Calculated properties

magnesium chromate(VI) (MgCrO$_{4}$) [Cmcm, orthorhombic]
functional: GGA-PBEsol
cell parameter a: 5.474 Å
b-axis lattice constant: 8.330 Å
length of lattice vector c: 6.361 Å
calculated density: 3.212 g/cc
mean nearest-neighbour (NN) spacing: 1.713 Å
experiment: a = 5.497, b = 8.368, c = 6.147 Å (diffraction, on the paper's own axes)

Ge$_{2}$As$_{2}$Te$_{5}$ [P$\bar{3}$m1, trigonal], P$\bar{3}$m1 atomic arrangement with 29% mixed pairs
functional: rev-vdW-DF2
cell parameter a: 4.155 Å
length of lattice vector c: 16.59 Å
calculated density: 6.248 g/cc
mean nearest-neighbour (NN) spacing: 2.918 Å
experiment: Ge2As2Te5 (trigonal, P-3m1): a = 4.084, c = 17.01 Å, density = 6.3 g/cm³ (X-ray density)

Mn$_{5}$C$_{2}$ [C2/c, monoclinic]
functional: GGA-PBEsol
cell parameter a: 11.44 Å
b-axis lattice constant: 4.437 Å
length of lattice vector c: 4.883 Å
calculated density: 8.073 g/cc
mean nearest-neighbour (NN) spacing: 1.955 Å
interaxial angle β in the conventional cell: 97.39 °
experiment: a = 11.672, b = 4.586, c = 5.097 Å (298 K, neutron powder diffraction, on the paper's own axes), density = 7.36 g/cm³ (X-ray)

Na$_{3}$CdNi$_{2}$F$_{9}$ [P4/mmm, tetragonal]
functional: PBE+U
cell parameter a: 4.167 Å
length of lattice vector c: 12.46 Å